DFT results

crystal, space group, system, functional, remark, result, observed
MgCu2-type HfMo2, -, -, B3LYP, -, lattice constant a 7.598 Å, a = 7.56 Å (C15 Cu2Mg type)
C14 GdRu2, -, -, LAK, -, lattice constant a 5.432 Å; lattice constant c 9.018 Å, "a = 5.276, c = 8.904 Å (MgZn2 type (C14))"
monoclinic K3YF6, -, -, MS2, -, E_f -3.31 eV per atom, -
Sc5Pb3, P63/mcm, -, B3LYP, -, E_f -0.55 eV per atom, "formation enthalpy -490 kJ/mol, or -0.635 eV per atom (give or take 0.03, by direct synthesis calorimetry)"
LiH, Fm-3m, -, PBE0, without LO-TO splitting, top zone-centre optical mode 605 cm⁻¹, highest zone-centre phonon 590.4 cm⁻¹ (zone-centre TO phonon)
Cs2HgSn3S8, P212121, -, DFT (PBE), -, E_f -0.62 eV per atom, -
Cr3Si, Pm-3n, -, revTPSS, -, Cr spin magnetic moment m_s 0.00 μ_B, -
SrGa2O4, P21/c, -, B3LYP, -, calculated energy band gap 5.10 eV, SrGa2O4 (phase not stated): optical gap 4.7 eV (optical absorption)
Tl2SeO4, Pnma, -, rVV10, -, lattice constant a 7.959 Å; unit-cell parameter b 6.076 Å; lattice constant c 10.945 Å, "a = 7.939, b = 6.084, c = 10.965 Å (diffraction, on the paper's own axes)"
hcp Zn, -, -, r2SCAN+D3, -, isotropic modulus of rigidity 49.4 GPa; E (polycrystalline average) 125 GPa; isotropic Poisson's ratio 0.268; elastic constant C11 213 GPa; elastic constant C12 53.3 GPa; elastic constant C13 73.4 GPa, "shear modulus 37.9 GPa, Young's modulus 97 GPa (hcp, commercial purity), Poisson's ratio 0.249 (A3), C11 161 GPa (hcp), C12 36.4 GPa (single crystal, 300 K), C13 50.1 GPa (single crystal, 298 K, adiabatic)"
cubic Co3O4, -, -, r2SCAN+D3, D3 may have made this false; without LO-TO splitting, top zone-centre optical mode 694 cm⁻¹, "highest zone-centre phonon 691 cm⁻¹ (normal cubic spinel, Raman)"
orthorhombic I, Cmce, after r2SCAN+rVV10 structural relaxation, "G0W0 from r2SCAN, plus r2SCAN's shift by spin-orbit coupling", -, calculated energy band gap 1.76 eV, band gap 1.35 eV (electrical and photoconductivity measurements)
MgIn2S4, Imma, -, DFT (LDA), "in the model cell's axes, which needn't be the real crystal's", elastic constant C11 130 GPa; elastic constant C12 42.3 GPa; elastic constant C13 67.0 GPa; elastic constant C33 98.0 GPa; elastic constant C44 39.5 GPa; elastic constant C66 15.5 GPa, -
IrSb3, Im-3, -, BEEF-vdW, -, lattice constant a 9.457 Å, "a = 9.248 Å (skutterudite, 298 K)"
rock salt TmAs, -, -, hybrid DFT (HSE06), -, volume 23.4 Å³/atom, volume 23.28 Å³/atom (diffraction)
Cs4Ge(P2Se6)2, Pca21, after r2SCAN+rVV10 structural relaxation, CAM-B3LYP, -, calculated minimum direct band gap 4.70 eV, -
hexagonal CrH, -, -, OFR2, -, elastic constant C33 497 GPa; elastic constant C44 199 GPa; elastic constant C66 135 GPa, -
cubic Lu2O3, -, -, r2SCAN+D3, -, volume 13.8 Å³/atom, volume 14.04 Å³/atom (diffraction)
jacobsite (MnFe2O4), -, -, RPBE, -, elastic constant C33 184 GPa; elastic constant C44 67.6 GPa; elastic constant C66 67.6 GPa, -
rock-salt LiCl, Fm-3m, -, RPBE, -, lattice constant a 5.259 Å, "a = 5.14 Å (NaCl structure, 298 K)"
L12 FePt3, Pm-3m, -, DFT (r2SCAN), -, lattice constant a 3.892 Å, a = 3.88 Å (L1_2)
cubic GeTe, -, -, "r2SCAN+rVV10, corrected for spin-orbit coupling", -, E_f -0.01 eV per atom, GeTe (R3m): formation enthalpy -7.8 kcal/mol (298 K)
PdGa, P213, -, vdW-DF2, -, E_f -0.44 eV per atom, "formation enthalpy -143 kJ/mol (give or take 0.024, by high-temperature direct synthesis calorimetry)"
hcp Lu, -, -, DFT (PBE), -, bulk elastic modulus 47 GPa, bulk modulus 47.4 GPa (298 K)
CdCl2-type NiCl2, -, -, r2SCAN-L, -, lattice constant a 3.476 Å; lattice constant c 17.957 Å, "a = 3.465, c = 17.304 Å (single crystal, single-crystal X-ray diffraction)"
K2Mn(SO4)2·2H2O, P-1, -, DFT (PBEsol), -, calculated minimum direct band gap 2.43 eV, -
MnSn2, I4/mcm, -, DFT (r2SCAN), -, Mn spin magnetic moment m_s 3.62 μ_B, "ordered moment 2.36 μB (CuAl2 (C16) type, for Mn, 77 K, neutron diffraction)"
O3-LiCoO2, -, -, r2SCAN+D4, -, volume 7.9 Å³/atom, volume 8.06 Å³/atom (diffraction)
columbite CoNb2O6, -, -, revPBE+D3, D3 may have made this false, calculated energy band gap 0.46 eV, -
tetragonal KN3, I4/mcm, on the r2SCAN+D4 structure, DFT (r2SCAN), -, high-frequency dielectric constant ε_∞ 2.50, electronic permittivity 2.3
LuFe2O4, R-3m, -, rVV10, -, E_f -2.16 eV per atom, -
columbite MgNb2O6, -, -, r2SCANh, -, total (electronic + ionic) dielectric constant 21.1, "static permittivity 21.7 (powder, microwave dielectric measurement)"